{"formula": "ScInN2", "sg": "R-3m", "case": "+0.75% uniaxial strain along [0001]", "xc": "PBEsol", "mean electronic relative permittivity": 9.389}
{"formula": "B1 VC", "xc": "LDA", "volume [Å³ per atom]": 8.6, "measured": "volume = 9.14 Å³/atom (diffraction)"}
{"formula": "CdCu", "sg": "Pm3̄m, #221", "xc": "r2SCAN", "density of states within about 0.2 eV of the Fermi level [states/eV per atom]": 0.247}
{"formula": "Cu₇TlO₄", "sg": "P2/m, #10", "xc": "PBE", "formation energy [eV per atom]": -0.39}
{"formula": "LaGe₃", "sg": "Pm3̄m, #221", "xc": "MACE-MPA-0 (machine-learned potential)", "formation energy [eV per atom]": -0.45}
{"formula": "In₂GaSb₂Bi", "sg": "Imm2, #44", "case": "-4.5% uniaxial strain along [001], other dimensions held", "xc": "PBEsol", "mean distance to the nearest neighbour [Å]": 2.728, "shortest distance from Ga to its first shell of neighbours [Å]": 2.664, "longest distance from Ga to its first shell of neighbours [Å]": 2.712}
{"formula": "B1 PbSe", "case": "+0.8% uniaxial strain along [110]", "xc": "LDA", "energy relative to the unstrained cell [meV/atom]": 0.152, "uniaxial stress, positive in tension [GPa]": 0.344}
{"formula": "In₄P₃N", "sg": "P4̄3m, #215", "xc": "rVV10", "formation energy [eV per atom]": -0.06}
{"formula": "V₄CuCaO₁₂", "sg": "P1̄, #2", "xc": "PBE", "longest distance from O to its first shell of neighbours [Å]": 2.328}
{"formula": "rhombohedral In₂O₃", "case": "+2% biaxial strain in the (0001) plane, other dimensions held", "xc": "PBE", "remark": "without LO-TO splitting", "highest zone-center phonon frequency [cm⁻¹]": 527, "measured": "unstrained In2O3 (R-3c): highest zone-centre phonon = 590.3 cm⁻¹ (powder, room-temperature Raman scattering)"}
{"formula": "TiZrCa₂O₆", "sg": "P4/mmm, #123", "case": "on the lattice of Pb2ZrTiO6", "xc": "LDA (VWN)", "computed band gap [eV]": 2.26}
{"formula": "In₂GeSiO₇", "sg": "Cm, #8", "case": "-1% uniaxial strain along [010]", "xc": "PBEsol", "lattice constant a [Å]": 6.622, "lattice constant b [Å]": 8.683, "lattice constant c [Å]": 4.864, "density [g/cm³]": 5.368, "mean distance to the nearest neighbour [Å]": 1.762, "shortest distance from Si to its first shell of neighbours [Å]": 1.614}
{"formula": "Ge₂SbAuTe₅", "sg": "P3m1, #156", "xc": "PBE", "remark": "doubtful: it includes the strain energy of another functional's geometry", "formation energy [eV per atom]": -0.03}
{"formula": "Sc₅InN₆", "sg": "Cm, #8", "xc": "rev-vdW-DF2", "mean electron effective mass [electron masses]": 0.55}
{"formula": "AlB₅N₅P", "sg": "Cm, #8", "xc": "PET-OMat-S+D3(BJ) (machine-learned potential)", "volume [Å³ per atom]": 12.1}
{"formula": "HfSnS₄", "sg": "Cmmm, #65", "xc": "PBEsol", "density [g/cm³]": 5.235, "mean distance to the nearest neighbour [Å]": 2.498, "lattice constant a [Å]": 8.452, "lattice constant b [Å]": 8.591, "lattice constant c [Å]": 3.717, "mean distance from the S site to its 3 nearest neighbours [Å]": 2.529}
{"formula": "RuTaP₂", "sg": "Pmm2, #25", "xc": "PBE", "density of states within about 0.2 eV of the Fermi level [states/eV per atom]": 0.503, "mean Fermi velocity [10⁵ m/s]": 3.934}
{"formula": "15R-SiC", "sg": "R3m, #160", "case": "+2.4% biaxial strain in the (0001) plane", "xc": "GFN1-xTB (tight binding)", "mean electron effective mass [electron masses]": 0.57, "measured": "unstrained SiC (15R, R3m): electron mass = 1 m_e"}
{"formula": "ZrAl₂BaO₆", "sg": "Imm2, #44", "xc": "PBEsol", "hole mass (harmonic mean over directions) [m_e]": 1.335}
{"formula": "Ge₂S₃Se", "case": "ultrathin sheet", "xc": "r2SCAN", "remark": "doubtful", "ionization potential [eV]": 6.16}
{"formula": "Ag₂S", "sg": "Cmcm, #63", "case": "-2.4% biaxial strain in the (001) plane, other dimensions held", "xc": "PBEsol", "computed smallest direct gap [eV]": 0.955, "measured": "unstrained Ag2S (low-temperature monoclinic, P21/c): band gap = 1.0 eV (298 K)"}
{"formula": "AlZn₃Na", "sg": "P6/mmm, #191", "xc": "PET-MAD-S 1.6 (machine-learned potential)", "formation energy [eV per atom]": -0.01}
{"formula": "Hf₂YCsO₆", "sg": "P4/mmm, #123", "xc": "PBEsol", "remark": "doubtful: it includes the strain energy of another functional's geometry", "formation energy [eV per atom]": -3.14}
{"formula": "Zn2SnGeO6", "sg": "R3", "case": "+2% biaxial strain in the (0001) plane", "xc": "PBE", "strain normal to the (0001) plane [%]": -1.380}